Computed values

| formula | symmetry | case | experiment | theory | remark | result |
|---|---|---|---|---|---|---|
| Ir$_3$RuO$_8$ | #12 | +4.5% shear strain between [001] and [100] | - | r2SCAN | - | calculated band gap 0.00 eV |
| Pt$_5$Hf | #216 | - | - | SevenNet-0 (machine-learned potential) | without LO-TO splitting | highest zone-center phonon 262 cm⁻¹ |
| Ga$_3$PSb$_2$ | #44 | - | - | PBEsol | - | volume 25.4 Å³ per atom |
| GaCuK$_2$H$_6$ | #225 | at 3 GPa | - | PBEsol | - | volume 10.0 Å³ per atom |
| Al$_3$CoTaTi | #38 | +2.25% biaxial strain in the (010) plane, other dimensions held | - | PBEsol | - | calculated band gap 0.00 eV |
| ZnMg$_5$O$_6$ | #65 | at 5 GPa | - | r2SCAN+rVV10 | - | calculated band gap 3.71 eV |
| Fe4GaAlB4 | Cmmm | no spin | - | SCAN | doubtful: it includes the strain energy of another functional's geometry | energy relative to the ferromagnetic start 341.1 meV per Fe atom |
| Sb$_2$O$_2$ClBr | - | 2D slab, +4.8% uniaxial strain in its plane, at right angles to a shortest lattice vector, other dimensions held | - | PBEsol | - | electron effective mass 0.29 electron masses |
| Nb$_4$TaCN$_4$ | #38 | - | - | rev-vdW-DF2 | - | density of states within about 0.2 eV of the Fermi level 0.324 states/eV per atom |
| PrGa2Al2 | I4/mmm | - | - | PBE | - | magnetic moment 0.48 μB per atom |
| HfAl$_2$SrO$_6$ | #121 | - | - | PBEsol | - | calculated smallest direct gap 3.214 eV |
| BiSbCl$_6$ | - | 2D slab | - | PBEsol | - | ionization energy 7.13 eV |
| In$_5$PAs$_4$ | #160 | - | - | PBE+D3(BJ) | - | lowest optical phonon at the zone centre (negative if imaginary) 30.75 cm⁻¹ |
| TaP | #189 | - | - | PW91 | - | density of states within about 0.2 eV of the Fermi level 0.347 states/eV per atom |
| Cd3ZnSe4 | P-43m | - | - | HSEsol | - | calculated smallest direct gap 1.610 eV |
| VTiBa$_2$O$_6$ | #123 | +2% uniaxial strain along [001] | - | PBEsol | - | density of states within about 0.2 eV of the Fermi level 0.237 states/eV per atom; spin polarisation near the Fermi level 42.87 %; largest spin moment on one atom 0.603 μB; energy relative to the unstrained cell 3.114 meV/atom; uniaxial stress, positive in tension 4.267 GPa |
| ZrSi$_4$C$_3$Ge$_2$ | #156 | - | - | rVV10 | - | formation energy 0.07 eV per atom |
| AgTi | #221 | - | - | vdW-DF-cx | - | magnetic moment 0.48 μB per atom |
| BaCaNb2O6 | P4/mmm | - | - | PBEsol | - | volume 13.1 Å³ per atom |
| B$_2$AsSb | #115 | - | - | PBE+D4 | without LO-TO splitting | highest zone-center phonon 676 cm⁻¹ |
| Ga$_3$InP$_4$ | #160 | - | - | PBEsol | - | lattice constant a 3.919 Å; lattice constant c 38.55 Å; density 4.352 g/cm³; mean distance to the nearest neighbour 2.371 Å; shortest distance from Ga to its first shell of neighbours 2.342 Å; longest distance from Ga to its first shell of neighbours 2.386 Å |
| ZrSnSe4 | P2/m | - | - | PBE+D3(BJ) | - | mean distance from the Se site to its 3 nearest neighbours 2.720 Å |
| TlCuF$_4$ | #166 | - | - | PBE+U | - | calculated band gap 0.00 eV |
| Zr$_2$Hf$_5$C$_7$ | #12 | - | - | PBEsol | - | volume 12.4 Å³ per atom |
| W3TaS2Se6 | P3m1 | - | - | r2SCAN+rVV10 | doubtful: it includes the strain energy of another functional's geometry | formation energy -0.74 eV per atom |
| lonsdaleite Si | - | - | Si (Fd-3m): shear modulus = 66.2 GPa; Si (diamond, Fd-3m): Young's modulus = 160 GPa | PBE | - | shear modulus (Hill average) 61.66 GPa; Young's modulus (Hill average) 150.1 GPa; elastic constant C11 181.3 GPa; elastic constant C12 48.50 GPa; elastic constant C13 32.78 GPa |
| AuAg3 | Pmmn | - | - | EAM (force field) | - | volume 16.9 Å³ per atom |
| VFeSb | F-43m | - | - | PBE | - | formation energy -0.21 eV per atom |
| Ir$_4$Ta$_2$TiZrSi$_4$ | #6 | -2% biaxial strain in the (001) plane | - | r2SCAN+rVV10 | - | density of states within about 0.4 eV of the Fermi level 0.468 states/eV per atom |
| L12 In$_3$Sc | - | - | volume = 22.18 Å³/atom (diffraction) | r2SCAN | - | volume 22.7 Å³ per atom |
| Mo$_3$W$_4$ | #42 | +2% uniaxial strain along [010] | - | PBEsol | - | calculated band gap 0.00 eV |
| Si$_4$Ge$_3$C | #215 | +3% biaxial strain in the (001) plane | - | revPBE | - | calculated band gap 0.00 eV |